Simulation summary

Q: What does GGA-PBE give for hexagonal lutetium (space group P6$_{3}$/mmc, #194)?
A: The V/N is 29.0 Å³ per atom.
When Lu (P63/mmc) is measured, the volume is 29.69 Å³/atom (diffraction).

Q: What does GGA-PBE give for cubic tantalum (space group Im$\bar{3}$m, #229) (+1% biaxial strain parallel to (001))?
A: The V/N is 18.5 Å³ per atom.
In experiments on unstrained Ta (Im-3m), the volume is 18.06 Å³/atom (diffraction).

Task: estimate the GGA-PBEsol result for PbFCl-type CaFCl.
Answer: V/N 16.6 Å³ per atom
In experiments on CaFCl (P4/nmm), the volume is 17.23 Å³/atom (diffraction).

Task: estimate the GGA-PBE result for NaTl-type ZnLi (space group Fd$\bar{3}$m, #227).
Answer: V/N 14.6 Å³ per atom
When it is measured, the volume is 15.14 Å³/atom (diffraction).

Task: estimate the GGA-PBEsol result for monoclinic Bi$_{2}$Mg$_{2}$Ba (space group C2/m, #12).
Answer: V/N 33.3 Å³ per atom
In experiments on Bi2Mg2Ba (P-3m1), the volume is 33.63 Å³/atom (diffraction).

Task: estimate the GGA-PBEsol result for trigonal GaBP$_{2}$ (space group P3m1, #156).
Answer: V/N 15.6 Å³ per atom

Task: estimate the MACE-MPA-0 (machine-learned potential) result for rhombohedral AlBAs$_{2}$ (space group R3m, #160) (+0.8% biaxial strain parallel to (0001)).
Answer: V/N 19.2 Å³ per atom

Q: What does GGA-PBE give for alpha-zirconium?
A: The V/N is 23.3 Å³ per atom.
In the lab, it shows a volume of 23.28 Å³/atom (diffraction).

Q: What does TPSS give for tetragonal ordered Rb$_{0.5}$K$_{0.5}$H (space group P4/mmm, #123)?
A: The V/N is 25.3 Å³ per atom.

Q: What does PET-OMAD-S (machine-learned potential) give for orthorhombic ordered Mg$_{0.75}$Zn$_{0.25}$F$_{2}$ (space group Immm, #71)?
A: The V/N is 11.2 Å³ per atom.

Task: estimate the GGA-PBEsol result for L12 In$_{3}$Y (-4.5% biaxial strain parallel to (001)).
Answer: V/N 22.5 Å³ per atom
Experimentally, unstrained In3Y (Pm-3m) has a volume of 24.33 Å³/atom (diffraction).

Q: What does PW91 give for orthorhombic ZnMgSSe (space group Pmm2, #25)?
A: The V/N is 23.9 Å³ per atom.

Q: What does SevenNet-l3i5 (machine-learned potential) give for tetragonal calcium digermanide (space group I4/mmm, #139)?
A: The V/N is 24.1 Å³ per atom.

Q: What does GGA-PBE give for tetragonal ordered Hf$_{0.5}$Zr$_{0.5}$C (space group P4/mmm, #123)?
A: The V/N is 12.8 Å³ per atom.

Task: estimate the r²SCAN result for rhombohedral TiSiC$_{2}$ (space group R3m, #160).
Answer: V/N 11.7 Å³ per atom

Task: estimate the GGA-PBEsol result for AlB2-type zirconium diboride.
Answer: V/N 10.1 Å³ per atom
In experiments on ZrB2 (P6/mmm), the volume is 10.18 Å³/atom (diffraction).

Q: What does WC give for vacancy-ordered double perovskite Rb2TeBr6 (space group Fm-3m)?
A: The V/N is 34.4 Å³ per atom.

Task: estimate the r²SCAN result for Cu3Au-type Rh$_{3}$Hf.
Answer: V/N 15.0 Å³ per atom
In the lab, it shows a volume of 14.96 Å³/atom (diffraction).

Task: estimate the GGA-PBEsol result for NiAgIn2 (space group Fm-3m).
Answer: V/N 17.1 Å³ per atom

Task: estimate the r²SCAN result for B2 MgLa.
Answer: V/N 31.4 Å³ per atom
When it is measured, the volume is 31.05 Å³/atom (diffraction).

Q: What does WC give for zinc-blende ZnSe (space group F-43m) (+2% biaxial strain in the (110) plane)?
A: The V/N is 22.9 Å³ per atom.
Experimentally, unstrained ZnSe (F-43m) has a volume of 22.76 Å³/atom (diffraction).

Task: estimate the LDA result for rhombohedral BiRbS$_{2}$ (space group R$\bar{3}$m, #166).
Answer: V/N 27.0 Å³ per atom

Q: What does GGA-PBE give for tetragonal NbSiAs (space group P4/nmm, #129)?
A: The V/N is 16.3 Å³ per atom.
Experiment gives it a volume of 16.04 Å³/atom (diffraction).

Task: estimate the GGA-PBEsol result for 2H-zinc sulfide (-2% biaxial strain parallel to (11$\bar{2}$0)).
Answer: V/N 18.8 Å³ per atom
Experimentally, unstrained ZnS (P63mc) has a volume of 19.81 Å³/atom (diffraction).